bütschliite CaK2C2O6, +1.5% biaxial strain in the (0001) plane by LDA → volume 12.9 Å³/atom; vs experiment: unstrained CaK2C2O6 (R-3m): volume = 13.76 Å³/atom (diffraction)
HgBaF4 in #166 by rev-vdW-DF2 (remark: doubtful) → hole mass (harmonic mean over directions) 2.507 m_e
Sn2In2Cu in #139 by PET-OMAD-S (machine-learned potential) (remark: without LO-TO splitting) → top optical phonon 121 cm-1
CdMg4S3Se2 in R3m by optB88-vdW → volume 25.2 Å³/atom
titanium orthosilicate in #3, +3% biaxial strain in the (010) plane by PBE → lattice constant a 6.102 Å, lattice constant b 5.282 Å, lattice constant c 9.664 Å, density 2.239 g/cm³, mean distance to the nearest neighbour 1.690 Å, shortest distance from Si to its first shell of neighbours 1.638 Å
Ga3AlPAs3 in R3m, +1% biaxial strain in the (0001) plane by PBEsol → strain normal to the (0001) plane -0.469 %
anatase titania in #141, +0.5% uniaxial strain along [110] by GFN1-xTB (tight binding) → volume 10.2 Å³/atom; vs experiment: unstrained TiO2 (I41/amd): volume = 11.36 Å³/atom (diffraction)
Sb4SSe3I4 in #6 by PBE+D3(BJ) → hole mass (harmonic mean over directions) 1.020 m_e
ordered Sn0.5Ge0.25Si0.25O2 in #82 by PBE → volume 10.5 Å³/atom
ordered ZnSe0.25Te0.375S0.375 in #6 by HSE06@PBE → calculated band gap 1.71 eV
rhombohedral graphite (carbon) in #166, +2% biaxial strain in the (0001) plane, other dimensions held by r2SCAN+rVV10 → mean distance to the nearest neighbour 1.447 Å, shortest distance from C to its first shell of neighbours 1.447 Å, longest distance from C to its first shell of neighbours 1.447 Å
indium monosulfide, 2D sheet, +2.4% uniaxial strain along a shortest lattice vector by r2SCAN → electron affinity 4.40 eV
ordered Cd0.25Zn0.75S0.75Se0.25 in #156, +4.5% biaxial strain in the (0001) plane by PBEsol → volume 22.6 Å³/atom
Nb2Ta2HfC5 in #44 by PET-OMAD-S (machine-learned potential) → lowest optical phonon at the zone centre (negative if imaginary) 90.19 cm⁻¹
zirconium disilicide in #139 by PBE → volume 16.5 Å³/atom; vs experiment: ZrSi2 (Cmcm): volume = 16.79 Å³/atom (diffraction)
Mg2Zn2SiGeO8 in Imm2 by PBE → calculated smallest direct gap 2.553 eV